Simulation summary

According to LDA, TaNi2Al (P4/mmm) has a calculated electronic band gap of 0.00 eV. When TaNi2Al (Heusler, Fm-3m) is measured, the band gap is 0 eV (a metal, no gap).
At the r²SCAN-L level, Na2HgSiS2Se2 (Fmm2) (remark: doubtful: it includes the strain energy of another functional's geometry) shows an enthalpy of formation of -0.78 eV/atom.
According to GFN1-xTB (tight binding), ordered Ge0.75Si0.25 (P-4m2, #115) (at a pressure of 8 GPa) has a volume of 21.7 A^3/atom.
According to HSE06, SiS2 (P3221, #154) (at a pressure of 1.5 GPa) (remark: without LO-TO splitting) has a maximum zone-center phonon frequency (no LO-TO splitting) of 563 cm⁻¹. When SiS2 (bulk chain structure of edge-sharing tetrahedra, Ibam) at ambient pressure is measured, the highest zone-centre phonon is 630 cm⁻¹ (Raman).
At the HSE06 level, AlNbO4 (F-43m, #216) shows a calculated electronic band gap of 6.59 eV.
At the optB88-vdW level, Ba2SbZnN (P4/mmm, #123) (remark: without LO-TO splitting) shows a maximum zone-center phonon frequency (no LO-TO splitting) of 264 cm⁻¹.
At the r²SCAN level, Mg3Hg3Se5Te (P3m1, #156) shows a mass density of 5.736 g cm⁻³, a mean NN distance of 2.630 Å, a lattice parameter a of 4.349 Å, a unit-cell parameter c of 21.16 Å and an average distance from the Hg site to its 4 nearest neighbors of 2.715 Å.
According to HSE06, V3Cr2 (Fmmm, #69) (remark: doubtful: it relaxed to a cell whose proportions differ from the given one's by over 8%) has a D(E) averaged from about 0.4 eV below to about 0.4 eV above E_F of 0.670 states/eV per atom.
At the HSE06 level, Ag2CdSiS2Te2 (Fmm2) shows a mass density of 5.208 g cm⁻³, a mean NN distance of 2.412 Å, a lattice parameter a of 8.241 Å, a b of 8.655 Å, a unit-cell parameter c of 12.08 Å and a mean Ag–neighbor distance (4 nearest neighbors) of 2.685 Å.
At the r²SCAN level, BaZnBO3F (P-6, #174) ((11-20) biaxial strain, ε_∥ = +3%, ε_⊥ = 0) (remark: without LO-TO splitting) shows a maximum zone-center phonon frequency (no LO-TO splitting) of 1218 cm⁻¹.
According to HSE06, LaCdSi2 (P-3m1, #164) has an enthalpy of formation of -0.40 eV/atom.
According to HSE06, NaGaIn2Br6 (R-3) has an effective mass of electrons of 0.78 m_e.